HSE06 run on CsHg4Cl5 [Cm] finished: calculated VBM–CBM gap = 3.51 eV
r2SCAN+U run on RbKMnAl4O9 [C2/m] finished: calculated direct gap E_g^dir = 2.74 eV
r²SCAN run on Pb2MnHfO6 [R3] finished: largest atom-resolved magnetic moment = 2.45 μ_B, μ_0M_s = 0.00 T, E(lowest non-FM order) − E(FM) = -16 meV per magnetic atom
r2SCAN+U run on FrCo2F7 [P4/mmm] finished: largest atom-resolved magnetic moment = 3.08 μ_B, μ_0M_s = 0.00 T, E(lowest non-FM order) − E(FM) = -168 meV per magnetic atom
HSE06 run on 8H-silicon carbide finished: calculated VBM–CBM gap = 2.65 eV; vs observed: band gap = 2.86 eV (8H, indirect, exciton gap)
r²SCAN run on LiCaSb [Pnma] finished: incompressibility = 38 GPa
GGA-PBE run on CsRh4P12 [Im-3] finished: volume = 16.1 A^3/atom
r²SCAN run on Th3Ni2CuIn3 [P-62m] finished: G = 45 GPa, Young's modulus (Y) = 117 GPa
GGA-PBE run on EuMgGa [Pnma] finished: magnetic moment per atom = 0.00 μB/atom
r²SCAN run on SrPd3Ge2 [Imma] finished: magnetic moment per atom = 0.00 μB/atom
r²SCAN run on NiCr2Se4 [C2/m] finished: volume = 18.8 A^3/atom
HSE06 run on CaHgF4 [Cmmm] finished: magnetic moment per atom = 0.00 μB/atom
r²SCAN run on PbGeO3 [Pm-3m] finished: density = 9.57 g/cm³, energy relative to competing phases = 166 meV/atom, E_coh = 4.49 eV atom⁻¹; vs observed: PbGeO3 (phase not stated): density = 6.54 g/cm³ (single crystal)
r2SCAN+rVV10 run on RbAgBr2 [R-3m], ISPIN = 1 finished: density = 3.15 g/cm³, E_coh = 2.78 eV atom⁻¹
r2SCAN+U run on KNi3TeO8 [R-3] finished: E_f = -1.18 eV atom⁻¹
HSE06 run on orthorhombic palladium disulfide finished: calculated direct gap E_g^dir = 1.74 eV
r²SCAN run on Na2MnGeS4 [I-4] finished: density = 2.66 g/cm³, energy relative to competing phases = 13 meV/atom, E_coh = 3.65 eV atom⁻¹
HSE06 run on TlY2Cl7 [Cm] finished: E_f = -2.19 eV atom⁻¹
r2SCAN+U run on FeTiF8 [C2/m] finished: largest atom-resolved magnetic moment = 3.20 μ_B, μ_0M_s = 0.00 T, E(lowest non-FM order) − E(FM) = -1 meV per magnetic atom
r2SCAN+rVV10 run on europium oxyiodide [P4/nmm] finished: volume = 24.5 A^3/atom; vs observed: volume = 24.41 Å³/atom (diffraction)
a fit to the RPA's screening (on r2SCAN's bands) run on TlAuS2 [P4/mbm] finished: range-separation parameter of the model dielectric function = 1.22 Å⁻¹
HSEsol run on Li2GaAlSe4 [I-4] finished: calculated VBM–CBM gap = 3.58 eV
r2SCAN+rVV10 run on Mn6P2Se3 [R3m] finished: density = 4.78 g/cm³, energy relative to competing phases = 100 meV/atom, E_coh = 3.94 eV atom⁻¹, N(E_F) = 0.06 per eV per atom
an optimally tuned hybrid (PBE-based) run on BaB2S2O10 [P3221] finished: tuned fraction of short-range exact exchange = 36.6 %, spread of the WF selected for tuning = 1.51 Å²